We ran r2SCAN on MgIn8Ga6 (R-3) and found that its volume is 24.1 Å³/atom.
When RhRb2Cl2F4 (I4/mmm, no. 139) is calculated with r2SCAN, the volume is 20.8 Å³/atom.
We ran r2SCAN on Zn8Hf3Sc (P3m1, no. 156) and found that its volume is 16.2 Å³/atom.
As measured, (NH4)2Fe(SO4)2·6H2O (P21/c) has a volume of 8.80 Å³/atom (diffraction). When Tutton salt (NH4)2Fe(SO4)2·6H2O is calculated with r²SCAN+U+rVV10, the volume is 8.5 Å³/atom.
When Mg2Rh5Ge (Pbam) is calculated with r2SCAN, the volume is 14.1 Å³/atom.
We ran r2SCAN on ScCoRuIn (F-43m) and found that its volume is 16.0 Å³/atom.
We ran r2SCAN on ScNi4Ga (F-43m) and found that its volume is 12.5 Å³/atom.
When NpInPb2O8 (Cmmm, no. 65) is calculated with r2SCAN, the volume is 14.3 Å³/atom.
When AlNi8Lu3 (P6_3/mmc, no. 194) is calculated with r2SCAN, the volume is 13.9 Å³/atom.
We ran r2SCAN on Sc3Cu4 (I4/mmm) and found that its volume is 16.3 Å³/atom.
We ran r2SCAN on Co2Y2Te (P6_3/mmc, no. 194) and found that its volume is 22.4 Å³/atom.
We ran r2SCAN on CrTm2S4 (Pca2_1, no. 29) and found that its volume is 20.5 Å³/atom.
Experimentally, C12H10N2 (Pc) has a volume of 10.05 Å³/atom (223 K, diffraction). We ran r²SCAN+rVV10 on C12H10N2 (Pc, no. 7) and found that its volume is 9.5 Å³/atom.
When Pd3RhZr8 (P4/mmm, no. 123) is calculated with r2SCAN, the volume is 19.8 Å³/atom.
When NiMo3B3 (Cmcm, no. 63) is calculated with r2SCAN, the volume is 10.2 Å³/atom.
When CaTaIr2Al (I-4m2) is calculated with r2SCAN, the volume is 19.2 Å³/atom.